Calculated properties

r2SCAN+rVV10 predicts that monoclinic GaTe has a rate of change of the band gap with pressure of -131 meV/GPa, a calculated bandgap volume deformation potential α_V of 2.55 eV, a calculated slope of the minimum direct gap vs. ln(V/V_0) of 2.27 eV and a B of 19.5 GPa. Measurements on GaTe (C2/m) find a bulk modulus of 30 GPa (lattice constants under pressure).

DFT (r2SCAN) gives LiO2 [Pbca] a rate of change of the band gap with pressure of -2.8 meV/GPa, a calculated bandgap volume deformation potential α_V of 0.16 eV, a calculated slope of the minimum direct gap vs. ln(V/V_0) of 0.16 eV and a B of 57.0 GPa.

DFT (r2SCAN) gives Au2S [Cmcm] a rate of change of the band gap with pressure of -33.8 meV/GPa, a calculated bandgap volume deformation potential α_V of 2.10 eV, a calculated slope of the minimum direct gap vs. ln(V/V_0) of 1.82 eV and a B of 62.3 GPa. In experiments on Au2S (cubic cuprite-type, Pn-3m), the bulk modulus is 18.6 GPa (powder, 300 K, diamond-anvil cell synchrotron XRD).

DFT (r2SCAN) gives MgAlO(PO4) [P21/c] a rate of change of the band gap with pressure of 44.6 meV/GPa, a calculated bandgap volume deformation potential α_V of -4.66 eV, a calculated slope of the minimum direct gap vs. ln(V/V_0) of -4.78 eV and a B of 104 GPa.